Simulation summary

orthorhombic AgAlO2 by DFT (LDA) => calculated maximum gap around the Fermi energy 0.735 eV, calculated occupied-unoccupied gap 0.735 eV; vs observed: band gap 2.95 eV (powder)
Ba2SiSe4 in Ama2, neutral Ba vacancy (8-fold site), 28-atom cell by DFT-PBEsol (remark: doubtful: the moment doesn't fit the electron count, so bands are partly filled on this k-mesh) => calculated maximum gap around the Fermi energy 2.271 eV, calculated occupied-unoccupied gap 0.000 eV
CdMg3S4 in P-43m, #215, mercury replacing cadmium (HgCd), 1 of 8 replaced by r²SCAN+D3(BJ)-ATM => calculated maximum gap around the Fermi energy 3.154 eV, calculated occupied-unoccupied gap 3.154 eV
stannite CdCu2Se4Sn in I-42m, #121, scandium replacing copper (ScCu), 1 of 10 replaced by DFT-PBEsol => calculated maximum gap around the Fermi energy 0.263 eV, calculated occupied-unoccupied gap 0.000 eV; vs observed: undoped CdCu2Se4Sn (I-42m): band gap 0.98 eV